We ran OFR2 on CrAs (Pnma, No. 62) and found that its volume is 15.4 Å³/atom. Experiment gives it a volume of 15.57 Å³/atom (diffraction).